Crystal & Symmetry & System & Theory & Remark & Result & measured \\
\hline
Zn2SeTe & Cm & (010) surface, 8.3 Å film & DFT-PBEsol & - & E$_{vac}$ − E$_{VBM}$ 5.4 eV & - \\
Zn$_2$AlNO$_2$ & Cmc2$_1$ & - & DD-RSH-CAM & - & computed width of the largest electronic gap close to E$_F$ 4.499 eV; computed E$_{gap}$ (HOMO-LUMO) 4.499 eV & - \\
NiAl$_2$O$_4$ (nickel aluminate) & I4$_1$/amd & $\mathrm{Fe_{Al}}$, 1 of 8 replaced & DFT (r2SCAN) & - & DOS within ~0.4 eV of E$_F$ 0.055 states/eV per atom; electron spin polarization in an energy window around E$_F$ -55.38 %; total magnetic moment per cell 13 μ_B; highest spin magnetic moment among all atomic sites 4.110 μ_B & - \\
Rb$_4$KNaSb$_2$ & P$\bar{6}$m2 & - & HSEsol & - & computed width of the largest electronic gap close to E$_F$ 0.645 eV; computed E$_{gap}$ (HOMO-LUMO) 0.645 eV & - \\
LiSbF6 & R-3 & (10-10) surface, 4.5 Å film & DFT (LDA) & doubtful: it includes the strain energy of another functional's geometry & surface energy γ 1.5 J/m2 & - \\
Co$_8$Au (001) surface & I4/mmm & 5.3 Å thick layer & MACE-MPA-0 (machine-learned potential) & - & surface energy γ 2.2 J/m2 & - \\
CuZr$_2$Sb$_3$ & P$\bar{4}$m2 & - & DFT (r2SCAN) & - & cell length a 3.928 angstrom; unit-cell parameter c 8.631 angstrom & a = 3.94, c = 8.697 Å (diffraction) \\
AgCu$_4$ (110) surface & P4/mmm & 7.6 Å thick layer & r²SCAN+SOC & doubtful: it includes the strain energy of another functional's geometry & surface energy γ 1.5 J/m2 & - \\
TlAu$_3$O$_6$ & C2/m & - & SevenNet-0+D3(BJ) (machine-learned potential) & - & volume 14 A^3/atom & - \\
Li$_4$Sr$_3$Si$_2$N$_6$ & C2/m & neutral $\mathrm{V_{Sr}}$ (16-fold site), supercell size: 45 atoms, reference: pure elements & hybrid DFT (HSE06) & doubtful: it includes the strain energy of another functional's geometry & E$_{form}$ 4.4 eV & - \\
Sc$_2$PBi (11$\bar{2}$0) surface & R$\bar{3}$m & 3.8 Å thick layer & DFT-PBEsol & - & E$_{vac}$ − E$_{VBM}$ 4.7 eV & - \\
CaPt6B2 & P6/mmm & (10-11) surface, 14.4 Å film & SG4 & doubtful: it includes the strain energy of another functional's geometry & surface energy γ 1.9 J/m2 & - \\
GaBNP & C2/m & sheet, 2 layers & r²SCAN+D3(BJ)-ATM & - & E$_{vac}$ − E$_{VBM}$ 5.5 eV & - \\
Hf$_6$ZnSn$_2$ & P$\bar{6}$2m & - & DFT (r2SCAN) & - & cell length a 7.673 angstrom; unit-cell parameter c 3.744 angstrom; mass density 11.95 g/cc; mean distance to the closest neighbouring atom 2.841 angstrom; shortest interatomic distance d$_{min}$ 2.663 angstrom & - \\
Hf$_2$TaMoSi$_2$ (100) surface & Pmn2$_1$ & 3.5 Å thick layer & hybrid DFT (HSE06) & doubtful: it includes the strain energy of another functional's geometry & surface energy γ 2.7 J/m2 & - \\
Bi$_2$In$_3$SbTe$_9$ & Cm & 2D slab, 2 ML & r²SCAN+D3(BJ) & doubtful & E$_{vac}$ − E$_{VBM}$ 5.3 eV & - \\